Simulation summary

Q: What does DFT (PBEsol) give for Sc4Ag2InAl (R-3m, No. 166)?
A: The mean density of states in a window of roughly ±0.2 eV centred on E_F is 0.858 states/eV per atom.

Q: What does GLLB-SC give for CuGaSi2O6 (R3, No. 146) (at p = 10 GPa) (remark: doubtful)?
A: The harmonic average of the effective mass of holes over crystal directions is 4.346 m_0.

Task: estimate the HSE06 hybrid DFT result for orthorhombic MgSiN2 (Pna21) (-0.8% uniaxial strain along [001]).
Answer: theoretical energy gap 5.6 eV
Experimentally, unstrained MgSiN2 (wurtzite-type superstructure, orthorhombic, Pna21) has a band gap of 5.6 eV (powder, X-ray absorption and emission spectroscopy).

Task: estimate the SevenNet-l3i5 (machine-learned potential) result for Nb2Ni2Zn3 (C2/m, No. 12) (uniaxial strain ε = -2% along [010]).
Answer: V/N 14 Å^3/atom